DFT results

According to optB86b-vdW, the niobium sulfide NbS₂ [P6₃/mmc] (remark: doubtful: it includes the strain energy of another functional's geometry) has a formation energy of -1.2 eV/atom. Experimentally, NbS2 (phase not stated) has a formation enthalpy of -356 kJ/mol (298.15 K).
According to r2SCAN+D3(BJ), a 2D slab of cadmium bromide CdBr₂ (two layers, turned 180°, Br over Br) has a binding energy of the two layers of 0.117 J/m².
According to HSEsol, the cesium rubidium magnesium antimonide CsRbMg₂Sb₂ [P4mm] has an electron effective mass of 0.28 m_e.
According to PBEsol, NbWFe₂Co₈ intermetallic [P4̄m2] (2 + 2 superlattice) has a magnetic moment of 1.0 μB/atom.
At the PBEsol level, AlBGa₂P₃Sb [P3m1] (1 + 1 superlattice) shows a calculated band gap of 0.0 eV.
According to MACE-MPA-0 (machine-learned potential), CrCoGa intermetallic [I4mm] has a bulk modulus of 126 GPa.
According to SCAN+rVV10, V2GaC [P63/mmc] (remark: doubtful: it includes the strain energy of another functional's geometry) has a formation energy of -0.6 eV/atom.
At the PBEsol+SOC level, AuCu₂Fe₂NiPt₂ [P4̄m2] (2 + 2 superlattice) shows a magnetic moment of 0.9 μB/atom.
At the r2SCAN level, Hf₄GaSn intermetallic [P4/mcc] (1 + 1 superlattice) shows a density of states within about 0.4 eV of the Fermi level of 0.711 states/eV per atom.
According to PBEsol+SOC, Hf₂Ti₂Fe₃Ir intermetallic [P4mm] (2 + 2 superlattice) has a largest spin moment on one atom of 0.546 μB and a largest orbital moment on one atom, in size of 0.010 μB.
According to HSEsol, SrCaPd2Ga [P2] (2 + 2 superlattice) has a calculated band gap of 0.0 eV.
According to r2SCAN, RuBi intermetallic [Pnma] has a volume of 21 Å³/atom.
At the PET-MAD-S 1.6 (machine-learned potential) level, V₃Mo₃Sn₂ intermetallic [R32] (1 + 1 superlattice) shows a bulk modulus of 177 GPa.
According to LAK, AsNbP [P2/c] (2 + 2 superlattice) has a calculated band gap of 0.0 eV.
At the HSE06 level, CoPd₃ intermetallic [P6₃/mmc] shows a calculated band gap of 0.0 eV.
At the HSE06 level, the calcium zinc phosphide CaZnP [C2/m] shows a mean distance from Zn to its 4 nearest neighbours of 2.553 Å.
According to vdW-DF-cx, the vanadium selenide VSe₂ [P3̄m1] (remark: not the ground state; doubtful) has a density of states within about 0.4 eV of the Fermi level of 0.683 states/eV per atom.
According to BEEF-vdW, the hafnium oxide Hf₂O [P3̄m1] has a formation energy of -1.7 eV/atom.
According to rMS-RPBEl, L12 Pt₃Sn has a density of states within about 0.4 eV of the Fermi level of 0.345 states/eV per atom.
According to PET-OMAD-S (machine-learned potential), P₅Sb [Cm] has a formation energy of 0.1 eV/atom.
At the PBEsol level, CCrHfN [Pmma] (2 + 2 superlattice) shows a density of states within about 0.4 eV of the Fermi level of 0.470 states/eV per atom, a spin polarisation near the Fermi level of 42.93 %, a largest spin moment on one atom of 2.495 μB, a magnetocrystalline anisotropy (positive for an easy axis) of 0.009 meV/atom, a magnetocrystalline anisotropy per volume (positive for an easy axis) of 0.143 MJ/m³ and an orbital moment of the most magnetic element of -0.012 μB.
According to rMS-RPBEl, VAu₂ intermetallic [Immm] has a volume of 16 Å³/atom. Experiment gives VAu2 (Cmcm) a volume of 15.93 Å³/atom (diffraction).
According to TPSS, the ruthenium nickel aluminum carbide Ru₂Ni₄Al₂C [P4/mmm] (remark: doubtful: it includes the strain energy of another functional's geometry) has a formation energy of -0.3 eV/atom.
At the rigid-ion Morse (force field) level, wurtzite MgO [P63mc] shows an elastic constant C44 of 40.74 GPa, a Poisson's ratio (Hill average) of 0.388, a longitudinal speed of sound in a polycrystal of 7.415 km/s, a transverse speed of sound in a polycrystal of 3.179 km/s and an elastic Debye temperature of 466.3 K. Measurements on MgO (Fm-3m) find a longitudinal speed of sound of 9.692 km/s. Measurements on MgO (cubic, Fm-3m) find a Poisson's ratio of 0.18. Measurements on MgO (periclase, Fm-3m) find a Debye temperature of 940 K (approximate value). Measurements on MgO (rock salt, Fm-3m) find a transverse speed of sound of 6.051 km/s (298 K, Hill average of single-crystal elastic constants, ultrasonic pulse).
According to PBEsol, Mo3W3Ge2 [R32] (1 + 1 superlattice) has a formation energy of -0.1 eV/atom.
At the PBEsol level, Ti2CuZn3 [R-3m] shows a magnetic moment of 0.4 μB/atom.
According to HSE06, the strontium lithium oxide SrLi₂O₂ [I4₁/amd] has a volume of 14 Å³/atom.
At the PBEsol level, Nb2Co [I4/mcm] shows a formation energy of -0.2 eV/atom.
According to SCAN, BaMg₂AuCd intermetallic [I4mm] has a density of states within about 0.4 eV of the Fermi level of 0.613 states/eV per atom.
According to v2-sregTM, Sr₂AgMg intermetallic [P2₁/m] has a calculated band gap of 0.0 eV.
At the PBEsol level, ScTiCuAl₃ intermetallic [P3m1] (1 + 1 superlattice) shows a volume of 16 Å³/atom.
At the HLE17 level, GeO₄Zr [I4₁/a] shows an onset of strong absorption (10 per μm) of 4.604 eV, a reflectance at 589 nm of 13.22 %, a refractive index at 589 nm of 2.143, an extinction coefficient at 589 nm of 0.000, a refractive index at 193 nm of 2.796 and an extinction coefficient at 193 nm of 0.897.